DFT results

[DFT (PBE)] BiLa2 [I4/mmm]: density = 7.82 g/cm3, decomposition energy ΔE_d (compound minus competing phases) = -6 meV atom⁻¹, cohesive energy of the solid = 4.42 eV per atom, electronic density of states at the Fermi level N(E_F) = 1.48 per eV per atom
[DFT (r2SCAN)] CsLaO4Ti [Pnma]: net magnetization = 0.00 Bohr magnetons per atom
[PBEsol] Si: the Si(001) surface with 1 B, 1 P and 1 H added, and 1 Si removed, structure c95707: ΔE vs. initial structure = -0.14 eV
[r²SCAN+rVV10] BaP3 [C2/m]: formation energy from the elements = -0.82 eV per atom
[PBEsol] TiN: the TiN(001) surface with 1 Cl and 2 O added, and 1 N removed, structure 4d5c17: ΔE vs. initial structure = -5.97 eV
[DFT (r2SCAN)] B6Ni12Ra [Cmcm]: net magnetization = 0.00 Bohr magnetons per atom
[r²SCAN-D4 geometry with tabulated atomic radii] Mg-doped AlAsO4 chabazite with a charge-compensating proton: pore limiting diameter = 2.5 angstrom
[r²SCAN+rVV10] O2SrZn [Pnma], (102) slab: surface energy per unit area = 1.35 J m⁻²
[PBE+U] NiO/ZnO/NiO/Ag(100) heterostructure (ε = +0.7%): work function = 3.64 eV, E_ordering = 74.1 meV, stress in the film = -1.46 N/m, work of separation (WoS) = 0.506 J m⁻²
[r²SCAN+rVV10] BaSiN2 [Cmce], (010) surface: ionisation energy = 1.74 eV
[DFT (PBE)] LaPd [Cmcm]: density = 7.85 g/cm3, decomposition energy ΔE_d (compound minus competing phases) = -64 meV atom⁻¹, cohesive energy of the solid = 4.79 eV per atom, electronic density of states at the Fermi level N(E_F) = 0.74 per eV per atom
[DFT (r2SCAN)] NiY3 [Pnma], without spin polarization: computed bandgap = 0.00 eV [measured: NiY3 (Pnma): band gap 0 eV (metallic, no gap)]